Task: estimate the r2SCAN result for triclinic Lu1 O5 S1 Sb1 Zn2 (P1, #1).
Answer: volume 13.0 Å³/atom

Q: What does r2SCAN give for tetragonal As1 Zr2 (I4/mmm, #139) (-1% uniaxial strain along [001])?
A: The lattice constant a is 3.953 Å, the lattice constant c is 15.07 Å, the density is 7.259 g/cm³, the mean distance to the nearest neighbour is 2.771 Å, the shortest distance from Zr to its first shell of neighbours is 2.759 Å and the longest distance from Zr to its first shell of neighbours is 2.872 Å.

Task: estimate the LDA result for tetragonal Ca1 Cu2 S4 Si1 (I-42m, #121) (remark: without LO-TO splitting).
Answer: top optical phonon 525 cm-1

Task: estimate the HISS result for rhombohedral C3 Lu2 N6 (R32, #155) (+2.25% biaxial strain in the (10-10) plane, other dimensions held).
Answer: theoretical band gap 5.38 eV

Task: estimate the PBEsol result for tetragonal Ir1 Rh1 Sc1 Si2 (I-4m2, #119).
Answer: elastic constant C33 329.8 GPa, elastic constant C44 73.53 GPa, Poisson's ratio (Hill average) 0.292, longitudinal speed of sound in a polycrystal 6.013 km/s, transverse speed of sound in a polycrystal 3.259 km/s and elastic Debye temperature 436.0 K

Q: What does WC give for ReOs (Pmma)?
A: The density of states within about 0.4 eV of the Fermi level is 0.668 states/eV per atom.

Task: estimate the vdW-DF-C09 result for tetragonal Hf1 Ni1 Ru1 Si2 (I-4m2, #119).
Answer: volume 14.3 Å³/atom

Task: estimate the LDA result for monoclinic silicon arsenide (C2/m, #12) (at 6 GPa) (remark: doubtful: the gap is so narrow that the bands may be crossed or inverted).
Answer: theoretical band gap 0.14 eV
Experimentally, SiAs (C2/m) at ambient pressure has a band gap of 1.45 eV (powder, diffuse reflectance).

Task: estimate the HSE12 result for Mg2ScPd3 (P4/mmm).
Answer: volume 16.6 Å³/atom

Q: What does HSE06 give for fluorite-type lutetium dihydride (Fm-3m, #225)?
A: The density of states within about 0.2 eV of the Fermi level is 0.161 states/eV per atom and the mean Fermi velocity is 8.727 10⁵ m/s.

Task: estimate the PBEsol result for rhombohedral Hf2 Mn1 W3 (R-3m, #166) (on the lattice of Hf2Cr3Mn).
Answer: density of states within about 0.2 eV of the Fermi level 0.629 states/eV per atom

Q: What does MS-PBEl give for tetragonal Ag1 Ge1 In1 O4 (I-4, #82)?
A: The theoretical smallest direct gap is 0.902 eV.